Computed values

Formula & Space group & Case & Method & V/N [Å3/atom] & measured \\
\hline
Sn$_{2}$CoLa$_{6}$ & P$\bar{6}$2m & - & DFT-PBEsol & 29.0 & - \\
CrScO$_{4}$ & Cmcm & - & DFT-r2SCAN & 13.0 & - \\
Ge$_{7}$Si & P$\bar{4}$m2 & uniaxial strain ε = +1% along [100] & GFN1-xTB (tight binding) & 24.1 & - \\
Cd2Hg2Zn4SeS7 & Pm & - & Stillinger-Weber (force field) & 22.7 & - \\
ZnMgPb$_{2}$Se$_{4}$ & Pm & - & DFT-HSE06 & 31.3 & - \\
SnSr$_{3}$S & Pm$\bar{3}$m & - & BEEF-vdW & 37.0 & - \\
HgKS & C2/m & - & DFT-PBEsol & 27.5 & - \\
211 MAX phase AlV$_{2}$C & - & +1.5% equibiaxial strain in (10$\bar{1}$0) & DFT-r2SCAN & 12.1 & - \\
ZnSn$_{3}$S$_{4}$ & R$\bar{3}$m & - & DFT-PBEsol & 21.6 & - \\
ReSTe & F$\bar{4}$3m & uniaxial strain ε = -3% along [110] & DFT-PBEsol & 20.7 & unstrained ReSTe (F-43m): volume = 21.11 Å³/atom (296 K, diffraction) \\
NiCo$_{2}$Mn & I$\bar{4}$m2 & - & DFT-PBEsol & 10.3 & - \\
Cr$_{4}$TaTi & F$\bar{4}$3m & - & DFT-PBEsol & 13.2 & - \\